First-principles data

cubic perovskite cesium cadmium bromide
functional: HSE06@PBE
calculated band gap: 1.89 eV
experimental value: CsCdBr3 (P63/mmc): optical gap 4.1 eV (experimental value quoted from earlier work)

defect chalcopyrite cadmium gallium telluride
functional: SCAN
calculated smallest direct gap: 1.416 eV